{"compound": "ordered PbSe0.5Te0.5", "space_group": "R-3m", "experiment": "PbSe0.5Te0.5 (alloy, Fm-3m): band gap 0.3 eV (300 K, optical gap)", "method": "LDA", "calculated band gap [eV]": 0.44}
{"compound": "In3ScAl2N6", "space_group": "P31m", "method": "HSE06", "calculated band gap [eV]": 2.46}
{"compound": "GeSi3O8", "space_group": "P321", "system": "P321 order with 12% unlike pairs", "method": "HSE06", "calculated band gap [eV]": 5.83}
{"compound": "ordered Ta0.75Nb0.25S2", "space_group": "Imm2", "method": "PBE+D3(BJ)", "calculated band gap [eV]": 0.00}
{"compound": "BVCGe", "space_group": "R3m", "method": "PBE+D3(BJ)", "calculated band gap [eV]": 0.00}
{"compound": "Fe2GaSb", "space_group": "P2_1", "system": "-0.8% (001) biaxial strain", "method": "PBE", "calculated band gap [eV]": 0.00}
{"compound": "CdZnSeTe", "space_group": "P3m1", "system": "+0.75% (11-20) biaxial strain", "method": "HSE06", "calculated band gap [eV]": 1.47}
{"compound": "1T-HfS2", "space_group": "P-3m1", "system": "-3.6% biaxial strain in the (0001) plane, other dimensions held", "experiment": "unstrained HfS2 (1T layered, P-3m1): band gap 2.0 eV", "method": "PBE+D3(BJ)", "calculated band gap [eV]": 0.45}